With r2SCAN0, we obtain for Co3O4 [Fd-3m] (remark: in its own antiferromagnetic order) a magnetic moment of 0.00 μB/atom.
Calculations on SrCd2Sb2 [P-3m1] with rev-vdW-DF2 yield a volume of 30.5 Å³/atom. As measured, it has a volume of 30.04 Å³/atom (diffraction).
Calculations on bcc elemental sodium with B3LYP yield a lattice constant a of 4.199 Å. Experiment gives Na (Im-3m) a = 4.291 Å (bcc, 293 K).
With DFT (PBEsol), we obtain for NaCl-type strontium monotelluride a volume of 36.1 Å³/atom.
With DFT (PBEsol), we obtain for zinc monoselenide (ZnSe) (based on the r2SCAN crystal structure) (remark: on the structure from r²SCAN) an electronic permittivity of 7.49. Experiment gives ZnSe (F-43m) an electronic permittivity of 6.2.
With r2SCAN0, we obtain for MgNb2O6 [Pbcn] an electronic permittivity of 4.10.
With HSE06 hybrid DFT, we obtain for uranous oxide (UO2) [Fm-3m] a lattice constant a of 5.458 Å. Experimentally, it has a = 5.47 Å (cubic).
With SCAN, we obtain for anatase (titanium(IV) oxide) (remark: without LO-TO splitting) a highest zone-center phonon of 634 cm-1. Measurements on it find a highest zone-centre phonon of 639 cm⁻¹ (anatase, powder, Raman).
With G₀W₀@r2SCAN, we obtain for monoclinic GeP [C2/m] (on the r2SCAN+rVV10 structure) a computed least direct gap of 1.41 eV. In the lab, it shows a band gap of 0.9 eV.
Calculations on CsIO3 [R3m] (on the r2SCAN structure) with G₀W₀@r2SCAN yield a computed least direct gap of 5.52 eV. In the lab, it shows a band gap of 4.2 eV (powder).
With BLYP, we obtain for zero-dimensional perovskite tetracesium lead hexabromide a lattice constant a of 14.495 Å and a lattice constant c of 17.940 Å. When Cs4PbBr6 (R-3c) is measured, a = 13.722, c = 17.299 Å (293 K, diffraction).
Calculations on C14 HfAl2 [P63/mmc] with B3LYP yield a formation energy of -0.48 eV/atom.
Calculations on caesium silver antimony chloride double perovskite [Fm-3m] with r2SCAN+D4 yield a formation energy of -1.56 eV/atom.
Calculations on LiYbW2O8 [P2/c] with r2SCANh yield a lattice constant a of 4.952 Å, a lattice constant b of 5.853 Å, a lattice constant c of 10.820 Å and a cell angle β of 114.71 degrees.
With optB86b-vdW, we obtain for half-Heusler yttrium platinum antimonide a formation energy of -1.21 eV/atom.
Calculations on Th7Rh3 [P63mc] with MS2 yield a volume of 26.2 Å³/atom. Experiment gives it a volume of 27.40 Å³/atom (diffraction).
With r2SCAN0, we obtain for ZrAu2 [I4/mmm] a magnetic moment of 0.02 μB/atom.
Calculations on hexagonal perovskite Ba5Ta4O15 with HSE06 hybrid DFT yield a lattice constant a of 5.791 Å and a lattice constant c of 11.860 Å. When it is measured, a = 5.79, c = 11.802 Å (powder XRD).
Calculations on K4Si23 [Pm-3n] with r2SCAN meta-GGA yield a lattice constant a of 10.294 Å. In experiments on K4Si23 (Pm-3n), a = 10.3 Å (single crystal).
With PBEsol, at 300 K with vibrations, on the crystal relaxed again in that, we obtain for ilmenite (iron titanium trioxide) a volume of 10.2 Å³/atom. Experimentally, it has a volume of 10.53 Å³/atom (diffraction).
Calculations on disodium sulfite (Na2SO3) [P-3] with r2SCAN0 yield a lattice constant a of 5.416 Å and a lattice constant c of 6.021 Å. Experimentally, it has a = 5.459, c = 6.165 Å.
With SCAN, we obtain for ZnWO4 [P2/c] an elastic constant C33 of 304 GPa, an elastic constant C44 of 66.8 GPa and an elastic constant C66 of 22.5 GPa.
With AM05, we obtain for GdN [Fm-3m] a volume of 14.9 Å³/atom. Experiment gives it a volume of 15.62 Å³/atom (diffraction).
Calculations on B2 TiRu [Pm-3m] with DFT (PBEsol) yield a lattice constant a of 3.046 Å. In the lab, it shows a = 3.07 Å (B2).
With revPBE, we obtain for Ba2TiGe2O8 [Cmm2] an electronic permittivity of 3.40.
With r2SCAN0, we obtain for AuTeI [P21/c] a formation energy of -0.19 eV/atom.
With r2SCAN0, we obtain for bismuth orthotantalate (BiTaO4) [Pnna] a static dielectric constant of 51.5. In experiments on BiTaO4 (phase not stated), the static permittivity is 43.5 (ceramic, at microwave frequency).
With B3LYP, we obtain for Er-211 (Er-211) (remark: 4f levels left out) a computed least direct gap of 3.67 eV.
With vdW-DF-cx, we obtain for Cs2ZnGe3Se8 [P212121] a formation energy of -0.64 eV/atom.
With r2SCAN with its own U and V, we obtain for Cs2AgF4 [Cmce] (on the r2SCAN structure) a spin moment of Ag of 0.57 μB.
With PBE+D3, we obtain for KSb5S8 [Pc] a lattice constant a of 8.107 Å, a lattice constant b of 19.271 Å, a lattice constant c of 11.826 Å and a cell angle β of 131.14 degrees.
Calculations on alpha-elemental tin with HSEsol (remark: the same as without the splitting, since it has no polar mode) yield a highest phonon at Γ with LO-TO splitting of 199 cm⁻¹. Experimentally, it has a zone-centre LO phonon of 200 cm⁻¹ (298 K, semiconducting form).